## trigonal Ga₂TeSe (P3̄m1), +2% equibiaxial strain in (0001), other strain components zero
HSE06@PBE results
computed smallest direct gap: 0.716 eV
observed: GaTe0.5Se0.5 (alloy, monoclinic, C2/m): band gap 1.8 eV (nanostructure, photoluminescence)

## rhombohedral Li₇NbO₆ (R3), +2% equibiaxial strain in (0001), other strain components zero
HSE06@PBE results
computed smallest direct gap: 6.019 eV

## alpha-GaPO₄, +2% equibiaxial strain in (0001), other strain components zero
GGA-PBE results
computed smallest direct gap: 4.424 eV
observed: unstrained GaPO4 (P3121): band gap 7.1 eV

## orthorhombic GeSi₂O₆ (C222), +3% equibiaxial strain in (010), other strain components zero
GGA-PBEsol results
computed smallest direct gap: 4.236 eV